[rVV10] C4H10Br2CuN10 [P-1]: mean atomic volume = 10.8 Å³ per atom [expt.: volume 11.06 Å³/atom (295 K, diffraction)]
[PBEsol+DMFT] trigonal Ru2PbS6 [P-31m], P = 2 GPa: largest local d moment surviving at long times in the paramagnet = 0.000 μ_B, maximum instantaneous local moment of a d shell = 1.373 μ_B